First-principles data

Q: What does HSE06 hybrid DFT give for Br1 Cu1 I1 Na1 (No. 156)?
A: The a-axis length is 4.449 Å, the c is 7.434 Å, the density is 3.822 g/cm^3, the mean nearest-neighbour distance is 2.620 Å and the Br–neighbour distance averaged over the 4 closest atoms is 2.708 Å.

Q: What does r2SCAN meta-GGA give for Ta4ReWMn2 (Pmm2)?
A: The a-axis length is 3.129 Å, the unit cell dimension b is 4.444 Å, the c is 8.856 Å, the density is 16.23 g/cm^3, the mean nearest-neighbour distance is 2.660 Å and the Mn–neighbour distance averaged over the 8 closest atoms is 2.686 Å.

Task: estimate the r2SCAN meta-GGA result for Hf1 N1 Nb2 (No. 129).
Answer: a-axis length 3.277 Å, c 11.24 Å, density 10.40 g/cm^3, mean nearest-neighbour distance 2.328 Å and Hf–neighbour distance averaged over the 5 closest atoms 2.290 Å

Q: What does r2SCAN meta-GGA give for Sc1 Te1 (No. 194)?
A: The a-axis length is 4.131 Å, the c is 13.75 Å, the density is 5.640 g/cm^3, the mean nearest-neighbour distance is 2.919 Å and the Sc–neighbour distance averaged over the 6 closest atoms is 2.940 Å.
When it is measured, a = 4.097, c = 13.602 Å (293 K, diffraction). When Sc1 Te1 (hexagonal, P63/mmc) is measured, the density is 5.65 g/cm³ (298 K).

Task: estimate the HSE06 hybrid DFT result for Fe1 Ga1 Ir1 Ti1 (No. 216).
Answer: a-axis length 5.954 Å, density 11.51 g/cm^3, mean nearest-neighbour distance 2.578 Å and Ga–neighbour distance averaged over the 8 closest atoms 2.578 Å

Task: estimate the r2SCAN meta-GGA result for NiAs-type AlAs.
Answer: a-axis length 3.755 Å, c 5.918 Å, density 4.684 g/cm^3, mean nearest-neighbour distance 2.625 Å and As–neighbour distance averaged over the 6 closest atoms 2.625 Å
When AlAs (F-43m) is measured, the density is 3.79 g/cm³ (298 K).

Task: estimate the HSE06+D3 result for Al2 Cl2 S1 Se1 (No. 6).
Answer: a-axis length 6.402 Å, unit cell dimension b 3.701 Å, c 6.406 Å, density 2.581 g/cm^3, mean nearest-neighbour distance 2.171 Å and conventional unit cell angle β 90.00 °

Q: What does r2SCAN+rVV10 give for a sheet of At2 Pb1 (2L, θ = 0°, At aligned over a deeper At atom)?
A: The a-axis length is 4.609 Å, the mean nearest-neighbour distance is 3.313 Å, the geometric thickness (center to center of the outermost atoms) is 11.21 Å and the spacing d between monolayer centers in the bilayer is 7.261 Å.

Q: What does r2SCAN meta-GGA give for TlKS (Pnma)?
A: The a-axis length is 7.295 Å, the unit cell dimension b is 4.827 Å, the c is 10.39 Å, the density is 5.001 g/cm^3, the mean nearest-neighbour distance is 2.950 Å and the S–neighbour distance averaged over the 7 closest atoms is 3.110 Å.

Task: estimate the r2SCAN meta-GGA result for ordered Cs$_{0.5}$Rb$_{0.5}$ZnP (No. 164).
Answer: a-axis length 4.088 Å, c 11.28 Å, density 4.182 g/cm^3, mean nearest-neighbour distance 2.799 Å and P–neighbour distance averaged over the 3 closest atoms 2.360 Å

Q: What does r2SCAN meta-GGA give for Ti$_2$GaC MAX phase?
A: The a-axis length is 3.071 Å, the c is 13.36 Å, the density is 5.400 g/cm^3, the mean nearest-neighbour distance is 2.288 Å and the C–neighbour distance averaged over the 6 closest atoms is 2.110 Å.
In the lab, it shows a = 3.07, c = 13.52 Å (MAX phase).

Task: estimate the HSE06 hybrid DFT result for Ce1 N2 Sr1 (No. 166).
Answer: a-axis length 3.608 Å, c 17.91 Å, density 6.309 g/cm^3, mean nearest-neighbour distance 2.494 Å and Ce–neighbour distance averaged over the 6 closest atoms 2.415 Å
Experiment gives Ce1 N2 Sr1 (R-3m) a = 3.622, c = 17.958 Å (diffraction).